{"compound": "wolframite-type manganese(II) molybdate", "method": "r2SCAN+rVV10", "volume [Å³ per atom]": 11, "experimental value": "MnMoO4 (C2/m): volume 14.23 Å³/atom (diffraction)"}
{"compound": "ordered W0.5Mo0.5(113) slab", "space_group": "Cmmm", "method": "r2SCAN", "surface energy [J/m²]": 3.4}
{"compound": "Bi15ScZr8O40", "space_group": "P1", "method": "r2SCANh", "magnetic moment [μB per atom]": 0.0}
{"compound": "ScNiGa5", "space_group": "P4/mmm", "system": "(112) surface", "method": "r2SCAN", "remark": "on (112), C next to Ga, O to Sc", "barrier to splitting gaseous CO2 in r2SCAN [eV]": 0.15}
{"compound": "1T'-tantalum(IV) telluride", "method": "rev-vdW-DF2", "formation energy [eV per atom]": -0.4}
{"compound": "HgCu2SiSeS3(010) slab", "space_group": "Cm", "method": "r2SCAN", "surface energy [J/m²]": 0.5}
{"compound": "orthorhombic chromium(III) molybdate", "space_group": "Pbcn", "method": "r2SCAN+U", "volume [Å³ per atom]": 16}
{"compound": "Os35DyTb18Si36", "space_group": "C2", "method": "r2SCAN", "formation energy [eV per atom]": -0.8}